According to DFT-PBEsol, Cs3AgTe [P63/m] (-0.5% uniaxial strain along [0001]) has an energy relative to the unstrained cell of 0.119 meV/atom and a uniaxial stress, positive in tension of -0.141 GPa.
At the PET-OMAD-S (machine-learned potential) level, antiperovskite Ca3NBi [Pm-3m] (at 0.5 GPa) shows a volume of 22.5 Å³/atom. Experimentally, Ca3NBi (Pm-3m) at ambient pressure has a volume of 23.36 Å³/atom (diffraction).
According to r2SCAN+D3(BJ)-ATM, Na2HfCl4Br2 [I4/m] has a volume of 27.9 Å³/atom.
At the TM level, NiAs-type SnCu shows a density of states within about 0.2 eV of the Fermi level of 0.324 states/eV per atom and a mean Fermi velocity of 11.41 10⁵ m/s.
According to rVV10, InGa3Te2Se2 [R3m] (+1% biaxial strain in the (0001) plane) (remark: without LO-TO splitting) has a top optical phonon of 261 cm-1.
According to optB88-vdW, LaInS2 [R-3m] has an elastic constant C13 of 28.77 GPa, an elastic constant C33 of 62.93 GPa, an elastic constant C44 of 21.06 GPa, a Poisson's ratio (Hill average) of 0.285, a longitudinal speed of sound in a polycrystal of 3.937 km/s and a transverse speed of sound in a polycrystal of 2.158 km/s.
According to PET-MAD-S 1.6 (machine-learned potential), ScInN2 [Pmn21] has a shear modulus (Hill average) of 48.92 GPa, a Young's modulus (Hill average) of 131.0 GPa, a Poisson's ratio (Hill average) of 0.339, a longitudinal speed of sound in a polycrystal of 6.239 km/s, a transverse speed of sound in a polycrystal of 3.077 km/s and an elastic Debye temperature of 416.2 K.
At the DFT-r2SCAN level, CaAl2Te4 [P4/nbm] shows a volume of 32.0 Å³/atom.